{"compound": "RuSn₂", "space_group": "No. 136", "method": "PET-MAD-S 1.6+D3(BJ) (machine-learned potential)", "cell volume per atom [Å^3/atom]": 23, "measured": "RuSn2 (I4/mcm): volume 19.37 Å³/atom (diffraction)"}
{"compound": "VFeN₂", "space_group": "No. 115", "method": "DFT (PBEsol)", "cell volume per atom [Å^3/atom]": 10}
{"compound": "SiC", "space_group": "No. 156", "system": "-0.75% biaxial strain in the (0001) plane", "method": "EDIP (force field)", "cell volume per atom [Å^3/atom]": 10, "measured": "unstrained SiC (24-layer polytype, R3m): volume 10.37 Å³/atom (diffraction)"}
{"compound": "trirutile MgTa₂O₆", "system": "+0.8% uniaxial strain along [001]", "method": "SevenNet-0 (machine-learned potential)", "cell volume per atom [Å^3/atom]": 12, "measured": "unstrained MgTa2O6 (P42/mnm): volume 11.38 Å³/atom (diffraction)"}
{"compound": "Hf2ZrSe5Te", "space_group": "Cm", "system": "-3% biaxial strain in the (100) plane", "method": "PBE+D3(BJ)", "cell volume per atom [Å^3/atom]": 24}
{"compound": "CdZnSeTe", "space_group": "No. 156", "method": "DFT (r2SCAN)", "cell volume per atom [Å^3/atom]": 29}
{"compound": "LiAuO", "space_group": "No. 15", "system": "at 2.5 GPa", "method": "DFT (r2SCAN)", "cell volume per atom [Å^3/atom]": 13}
{"compound": "Cd₃S₂Se", "space_group": "No. 156", "method": "DFT (PBEsol)", "cell volume per atom [Å^3/atom]": 26}
{"compound": "NdPd₂Si₂", "space_group": "No. 139", "system": "+2.4% biaxial strain in the (001) plane", "method": "DFT (PBEsol)", "cell volume per atom [Å^3/atom]": 18}
{"compound": "ScGe₂SbTe₅", "space_group": "No. 156", "system": "-3% biaxial strain in the (0001) plane", "method": "rev-vdW-DF2", "cell volume per atom [Å^3/atom]": 28}
{"compound": "SbTaSe₄", "space_group": "No. 187", "system": "-2% biaxial strain in the (0001) plane", "method": "PBE+D3(BJ)", "cell volume per atom [Å^3/atom]": 23}
{"compound": "MgCu2O4", "space_group": "Fd-3m", "method": "DFT (PBE)", "cell volume per atom [Å^3/atom]": 11}